compound  space group  case  method  remark  result  observed
1T-tin diselenide  -  uniaxial strain ε = -2% along [11̄00]  PBE+D3(BJ)  without LO-TO splitting  top zone-centre optical mode 245 cm-1  -
NbTi₃Si₂Ge₂  Pmmm  uniaxial strain ε = -2% along [001]  r²SCAN  -  lattice constant a 3.669 Å; unit cell dimension b 4.618 Å; length of lattice vector c 7.331 Å; crystallographic density D_x 5.856 g cm⁻³; avg. NN distance r_NN 2.586 Å; minimum first-shell distance around Ti 2.568 Å  -
zinc-blende SiGe  -  biaxially strained by -1.6% in the (001) plane  PBE  -  computed band gap 0.38 eV  Si0.5Ge0.5 (alloy, amorphous): optical gap 1.43 eV (film, hydrogenated a-Si,Ge:H, about 50 at.% Ge, magnetron sputtered, Tauc plot)
Cd₃Pb₅O₈  Imm2  -  PBEsol  -  lattice constant a 5.837 Å; unit cell dimension b 5.886 Å; length of lattice vector c 17.95 Å; crystallographic density D_x 8.086 g cm⁻³; avg. NN distance r_NN 2.248 Å  -
GeSi₅C₅Sn  R3  biaxially strained by +1% in the (0001) plane  PBE  -  low-frequency dielectric constant 13.0  -
TaWS₃Se  -  2D sheet  PBE  -  D(E) averaged from about 0.2 eV below to about 0.2 eV above E_F 0.487 states/eV per atom  -
ZrVSe₄  Pc  biaxially strained by +0.8% in the (001) plane  PBEsol  -  D(E) averaged from about 0.4 eV below to about 0.4 eV above E_F 0.380 states/eV per atom; spin polarization near E_F 72.18 %; maximum local spin moment 1.258 Bohr magnetons; energy relative to the unstrained structure 0.940 meV atom⁻¹; half-trace of the in-plane stress tensor (compression negative) 0.904 GPa  -
InGaO₃  P6₃/mmc  biaxially strained by -1.6% in the (0001) plane  PBE  -  volume 11.8 A^3/atom  unstrained InGaO3 (P63/mmc): volume 11.42 Å³/atom (diffraction)
BaCaZr2O6  Pmm2  -  PBEsol  -  crystallographic density D_x 5.271 g cm⁻³; avg. NN distance r_NN 2.152 Å; lattice constant a 4.132 Å; unit cell dimension b 5.850 Å; length of lattice vector c 5.942 Å; mean bond length between the Zr site and its 6 nearest neighbours 2.085 Å  -
t-hafnium oxide  -  -  PET-OMat-S+D3(BJ) (machine-learned potential)  without LO-TO splitting  top zone-centre optical mode 670 cm-1  HfO2 (monoclinic, P21/c): highest zone-centre phonon 774 cm⁻¹ (highest Raman-active mode, Raman spectroscopy)
CoAl₂  P3̄m1  ferromagnetic configuration  LDA  -  lattice constant a 2.739 Å; length of lattice vector c 6.005 Å; crystallographic density D_x 4.805 g cm⁻³; avg. NN distance r_NN 2.401 Å  -
Ba2YCu3O8  P4/mmm  -1% biaxial strain in the (001) plane  r²SCAN  -  lattice constant a 3.842 Å; length of lattice vector c 11.51 Å; crystallographic density D_x 6.670 g cm⁻³; avg. NN distance r_NN 2.088 Å; minimum first-shell distance around O 1.921 Å; longest center-to-vertex distance in the O coordination polyhedron 2.023 Å  -
In₆SbAs₂P₃  P31m  (0001)-plane biaxial strain: +2%, cell clamped out of plane  PBEsol0  -  computed band gap 0.54 eV  -
tin antimonide  P6̄m2  lattice fixed to that of PbSb  PBEsol  -  avg. NN distance r_NN 3.344 Å; mean bond length between the Sn site and its 12 nearest neighbours 3.415 Å  -
zirconium diselenide  I4₁/amd  -  GFN1-xTB (tight binding)  -  relative energy vs. the P21/c polymorph 4.49 meV atom⁻¹  -
CsRbI₈  Pc  -  PET-OMat-S (machine-learned potential)  -  ΔH_f -0.82 eV/atom  -
AgNi2Al  P3m1  -3.6% biaxial strain in the (10-10) plane  PBE  -  magnetic moment 0.08 Bohr magnetons per atom  -
TaNbC₂  R3̄m  -  AM05  -  volume 11.0 A^3/atom  -
GaAlB₂N₄  Cm  biaxially strained by -2% in the (100) plane  LDA  -  electron effective mass 0.58 m_0  -
A-lanthanum oxide  -  +1.5% [11̄00] uniaxial strain, lateral dimensions fixed  PBEsol  -  avg. NN distance r_NN 2.430 Å; minimum first-shell distance around O 2.362 Å; longest center-to-vertex distance in the O coordination polyhedron 2.738 Å  -
In₂Ga₃P₅  R3m  -  r²SCAN  -  volume 22.4 A^3/atom  -
FeNiB  Fmmm  biaxially strained by -0.5% in the (100) plane  PBEsol  -  volume 8.5 A^3/atom  -
Hf₂Si₃Ge₅  R3m  -  PBE  -  ΔH_f 0.22 eV/atom  -
Al₈Se₅S₃  P3m1  -  PBE+D3(BJ)  -  crystallographic density D_x 3.146 g cm⁻³; avg. NN distance r_NN 2.400 Å; lattice constant a 3.662 Å; length of lattice vector c 32.13 Å; mean bond length between the Al site and its 4 nearest neighbours 2.442 Å  -